Calculated properties

BaSnHf2O6 in P4/mmm / PBEsol / hole effective mass (harmonic mean over directions) 0.519 mₑ
AsInS₂Te in Imm2, no. 44 / PET-OMat-S (machine-learned potential) / frequency of the lowest Γ-point optical mode (negative values denote imaginary frequencies) -147.5 cm^-1
Fe₂Co₃Pt in Cmmm, no. 65, (100) plane strained biaxially by +1.6% / PBEsol / unit-cell parameter a 4.059 Å / length of lattice vector b 12.36 Å / lattice parameter c 2.848 Å / density 11.24 g/cc / mean nearest-neighbour (NN) spacing 2.442 Å / smallest first-neighbour distance of platinum 2.479 Å
GdPd3 in Pm-3m, +1.6% biaxial strain in the (110) plane / PBE / net magnetic moment μ 1.8 μB/atom; vs measured: unstrained GdPd3 (cubic AuCu3 type, Pm-3m): saturation moment per atom 1.75 μB (1.8 K, isothermal magnetisation)
AlVTe₄, nanosheet / PBEsol / net magnetic moment μ 0.0 μB/atom
MnFe₂Ni in C2/m, no. 12 / PET-OMat-S (machine-learned potential) / frequency of the lowest Γ-point optical mode (negative values denote imaginary frequencies) 126.3 cm^-1
EuGe2-type CaSi₂ / SevenNet-0 (machine-learned potential) / atomic volume 22 Å³/atom; vs measured: volume 22.25 Å³/atom (diffraction)
PdWS₃Se in P3m1, no. 156, at 4.5 GPa / HSE06 / calculated band gap 0.0 eV
VRu₅Co₄ in P4/mmm, no. 123 / PBE / DOS within ~0.2 eV of EF 1.345 states/eV per atom / spin polarization ratio near the Fermi energy -32.68 % / largest atomic spin magnetic moment 1.516 Bohr magnetons
In3GaTe2Se2 in F222, +0.75% biaxial strain in the (010) plane / PBE / atomic volume 31 Å³/atom
AlPbTe in R3̄m, no. 166 / rev-vdW-DF2 / DOS within ~0.2 eV of EF 0.550 states/eV per atom
KScZr₂O₆ in P4/mmm, no. 123 / PBEsol / calculated band gap 1.7 eV